First-principles data

the reaction MoO2(CH3)Br* → MoO2Br* + CH3* on Mo(321)
functional: rev-vdW-DF2
remark: this method puts whole depositions too far uphill
reaction energy at infinite separation of the adsorbed species: -0.71 eV

an isolated pair of neutral He and Co atoms, lowest electronic state found, relative to the separate atoms
functional: scalar-relativistic Hartree-Fock
remark: not checked against measurements
interaction energy at a separation of 0.25 Å: 761.6 eV
interaction energy at a separation of 0.3 Å: 493.6 eV
interaction energy at a separation of 0.35 Å: 331.5 eV
interaction energy at a separation of 0.4 Å: 230.2 eV
interaction energy at a separation of 0.45 Å: 165.1 eV
interaction energy at a separation of 0.5 Å: 121.8 eV

O at an interstitial site in amorphous In-Ga-Zn oxide (In:Ga:Zn = 1:3:6 at. ratio), at a site where it rests at charge 0 as a peroxide ion, with O bonded to Zn at 1.92 Å, Zn at 1.95 Å, Zn at 2.24 Å, and O bonded to Zn at 1.98 Å, Zn at 2.10 Å, Fermi level at the conduction band minimum, against ½O2
functional: HSE06 hybrid DFT
remark: a learned potential made the glass; not checked against measurements, and a related check on crystals missed; a single hole may be bound too weakly; one site in one model; includes a lasting rearrangement of the glass
ΔEf (charge -1): 0.57 eV

ZrCu4Ag [F-43m, No. 216]
functional: r2SCAN meta-GGA
unit cell dimension a: 6.934 Å
experiment: a = 6.96 Å (polycrystal, X-ray powder diffraction)